DFT results

perovskite barium zirconium sulfide (Pnma)
functional: PBE
lattice constant a: 7.162 Å
lattice constant b: 10.032 Å
lattice constant c: 7.030 Å
expt.: a = 7.056, b = 9.962, c = 6.996 Å (distorted perovskite (GdFeO3 type), single crystal, 100 K, Pnma setting, single-crystal X-ray diffraction, on the paper's own axes)

monoclinic AlVTe2O8 (P21/c)
functional: PBEsol
lattice constant a: 7.834 Å
lattice constant c: 17.513 Å
cell angle β: 113.01 degrees
expt.: a = 7.935 Å (298 K, X-ray diffraction, on the paper's own axes)

orthorhombic ruthenium sesquisilicide
functional: r²SCAN+D3
lattice constant a: 11.028 Å
lattice constant b: 8.913 Å
lattice constant c: 5.512 Å
expt.: a = 10.991, b = 8.905, c = 5.495 Å (diffraction, on the paper's own axes)

layered lithium cobalt oxide
functional: optB88-vdW
lattice constant a: 2.840 Å
lattice constant c: 13.928 Å
expt.: a = 2.816, c = 14.08 Å (powder X-ray diffraction)

YAu2 (I4/mmm)
functional: RPBE
lattice constant a: 3.790 Å
lattice constant c: 9.155 Å
expt.: a = 3.691, c = 8.959 Å (MoSi2 type)

orthorhombic sodium ditungstate (Cmce)
functional: LDA
lattice constant a: 7.157 Å
lattice constant b: 11.601 Å
lattice constant c: 14.471 Å
expt.: a = 7.216, b = 11.899, c = 14.716 Å (diffraction, on the paper's own axes)

monoclinic BaNd2Ti3O10 (P21/m)
functional: r2SCAN
remark: it relaxed far from the starting structure
lattice constant a: 7.693 Å
lattice constant b: 7.621 Å
lattice constant c: 14.477 Å
cell angle β: 97.60 degrees

cubic praseodymium hexaboride (Pm-3m)
functional: r2SCAN
lattice constant a: 4.141 Å
expt.: a = 4.135 Å (CaB6 type, single crystal, X-ray diffraction)

monoclinic Ag2In2GeSe6 (Cc)
functional: r²SCANh
lattice constant a: 12.865 Å
lattice constant b: 7.592 Å
lattice constant c: 12.805 Å
cell angle β: 109.37 degrees
expt.: a = 12.692, b = 7.492, c = 12.644 Å (on the paper's own axes)

monoclinic In4(P2S6)3 (P21/c)
functional: r²SCAN+D4
lattice constant a: 6.888 Å
lattice constant b: 10.544 Å
lattice constant c: 18.267 Å
cell angle β: 107.28 degrees

srebrodolskite (dicalcium ferrite)
functional: RPBE
lattice constant a: 5.547 Å
lattice constant b: 15.003 Å
lattice constant c: 5.645 Å
expt.: a = 5.425, b = 14.784, c = 5.593 Å (300 K, diffraction, on the paper's own axes)

Lu (P63/mmc)
functional: r²SCAN+rVV10
lattice constant a: 3.456 Å
lattice constant c: 5.568 Å
expt.: a = 3.51 Å (hexagonal)

hexagonal Pt2B (P63/mmc)
functional: r²SCANh
lattice constant a: 2.918 Å
lattice constant c: 10.319 Å

tetragonal pentamolybdenum trisilicide
functional: revPBE+D3
lattice constant a: 9.539 Å
lattice constant c: 4.826 Å
expt.: a = 9.643, c = 4.91 Å (D8m)

CsCl-type TiCo
functional: RPBE
lattice constant a: 3.013 Å
expt.: a = 2.994 Å (cubic)

orthorhombic VIr
functional: vdW-DF2
lattice constant a: 5.942 Å
lattice constant b: 6.919 Å
lattice constant c: 2.879 Å
expt.: a = 5.791, b = 6.756, c = 2.796 Å (diffraction, on the paper's own axes)

Lu5Ge3 (P63/mcm)
functional: SCAN
lattice constant a: 8.194 Å
lattice constant c: 6.134 Å
expt.: a = 8.24, c = 6.17 Å (hexagonal)

half-Heusler ErPdBi
functional: r²SCANh
lattice constant a: 6.618 Å
expt.: a = 6.595 Å (300 K, powder X-ray diffraction)

gallium arsenide
functional: vdW-DF-cx
lattice constant a: 5.673 Å
expt.: a = 5.65 Å (zincblende, 298 K)

rhombohedral Zn2In2S5 (R3m)
functional: r²SCAN0
lattice constant a: 3.876 Å
lattice constant c: 45.557 Å
expt.: a = 3.85, c = 46.27 Å (IIIa, 300 K)

hexagonal iron germanide (P6/mmm)
functional: LAK
lattice constant a: 5.089 Å
lattice constant c: 4.258 Å
expt.: a = 4.997 Å (hexagonal)

sulvanite copper niobium sulfide (P-43m)
functional: rev-vdW-DF2
lattice constant a: 5.469 Å
expt.: a = 5.501 Å (powder XRD)

cubic aluminum nitride (F-43m)
functional: optB88-vdW
lattice constant a: 4.395 Å
expt.: a = 4.38 Å (zincblende)

B2 ScCu (Pm-3m)
functional: PBE+D3
lattice constant a: 3.203 Å
expt.: a = 3.256 Å (diffraction)

Th3P4-type La3Te4
functional: RPBE
lattice constant a: 9.794 Å
expt.: a = 9.628 Å (diffraction)

cubic Ba4Ag3Ge20 (Pm-3n)
functional: AM05
lattice constant a: 10.816 Å
expt.: a = 10.84 Å (diffraction)

Zr2InC MAX phase
functional: revTPSS
lattice constant a: 3.342 Å
lattice constant c: 14.950 Å
expt.: a = 3.34, c = 14.91 Å (MAX phase)

hcp yttrium
functional: HSE06+D3
lattice constant a: 3.580 Å
lattice constant c: 5.721 Å
expt.: a = 3.648, c = 5.732 Å (α, 298 K)

cubic HfPtSn (F-43m)
functional: PBE
lattice constant a: 6.383 Å
expt.: a = 6.31 Å (diffraction)

cubic ZnCr2Se4 (Fd-3m)
functional: r²SCAN+rVV10
lattice constant a: 10.491 Å
expt.: a = 10.443 Å (cubic)

orthorhombic iodine
functional: vdW-DF2
lattice constant a: 7.801 Å
lattice constant b: 4.855 Å
lattice constant c: 10.010 Å
expt.: a = 4.79 Å (oC8, on the paper's own axes)

h-lutetium manganite (P63cm)
functional: r2SCAN
lattice constant a: 6.024 Å
lattice constant c: 11.408 Å
expt.: a = 6.042, c = 11.37 Å (hexagonal, LuMnO3 type, 298 K, cooled from 1100 °C, X-ray diffraction)